DFT results

Experimentally, LiCl (Fm-3m) has a volume of 17.00 Å³/atom (diffraction). Within DFT (PBE), rock-salt LiCl is found to have an atomic volume of 17 Å³ per atom.
As measured, MnS (F-43m) has a volume of 21.95 Å³/atom (diffraction). Within DFT (PBE), MnS (Fm-3m) (remark: doubtful) is found to have an atomic volume of 17 Å³ per atom.
Sn2Pb2SSe2Te (Pmmm) was studied in DFT (LDA), where its atomic volume equals 27 Å³ per atom.
WSeTe (P63mc) was studied in rVV10, where its atomic volume equals 24 Å³ per atom.
Within SevenNet-0 (machine-learned potential), Fe3Ni2 (C2/m) is found to have an atomic volume of 11 Å³ per atom.
Experimentally, Al (Fm-3m) has a volume of 16.41 Å³/atom (diffraction). Al was studied in optB88-vdW, where its atomic volume equals 17 Å³ per atom.
Within PET-MAD-S 1.6 (machine-learned potential), BiSb (P2/m) is found to have an atomic volume of 34 Å³ per atom.
Within PET-OMat-S (machine-learned potential), Fe₅CoRhPd₃ (P4mm) is found to have an atomic volume of 13 Å³ per atom.
Within DFT (PBEsol), InGa₄P₂Sb₃ (Imm2) is found to have an atomic volume of 26 Å³ per atom.
HfWO₄ (Pc) was studied in DFT (PBEsol), where its atomic volume equals 11 Å³ per atom.
In experiments on Nb2O5 (C2/c), the volume is 11.91 Å³/atom (diffraction). Nb₂O₅ (Pmmn) was studied in MACE-MPA-0 (machine-learned potential), where its atomic volume equals 15 Å³ per atom.
SiTiN₂ (R-3m) was studied in SevenNet-l3i5 (machine-learned potential), where its atomic volume equals 8 Å³ per atom.
Within MACE-MPA-0 (machine-learned potential), Ni₂Cu₃Ag (Amm2) is found to have an atomic volume of 13 Å³ per atom.
Measurements on InCl (P213) find a volume of 29.56 Å³/atom (diffraction). Within PET-MAD-S 1.6 (machine-learned potential), InCl (Cmcm) is found to have an atomic volume of 29 Å³ per atom.
Measurements on AgCl (Fm-3m) find a volume of 21.33 Å³/atom (diffraction). Within DFT (PBEsol), rock-salt AgCl is found to have an atomic volume of 20 Å³ per atom.
Within PET-OMat-S (machine-learned potential), Ga₅PAs₂Sb₂ (R3m) is found to have an atomic volume of 26 Å³ per atom.
NaLi₃C₂O₆ (C2/m) was studied in DFT (r2SCAN), where its atomic volume equals 10 Å³ per atom.
Sc₃GaN₄ (Pm-3m) was studied in SevenNet-l3i5 (machine-learned potential), where its atomic volume equals 11 Å³ per atom.
As measured, MoTe2 (P63/mmc) has a volume of 24.96 Å³/atom (diffraction). MoTe2 (P21/m) was studied in PBE+D3(BJ), where its atomic volume equals 24 Å³ per atom.
Within MACE-MPA-0 (machine-learned potential), Co₅AgPd (P2₁/m) is found to have an atomic volume of 13 Å³ per atom.
Within DFT (LDA), LiAgS (F-43m) is found to have an atomic volume of 17 Å³ per atom.
Within r²SCAN+rVV10, AuH₄CoO₄ (P-1) is found to have an atomic volume of 9 Å³ per atom.
Co₄MnW₃P₄ (Pm) was studied in MACE-MPA-0 (machine-learned potential), where its atomic volume equals 12 Å³ per atom.
Within GFN1-xTB (tight binding), zinc-blende GeC (F-43m) is found to have an atomic volume of 12 Å³ per atom.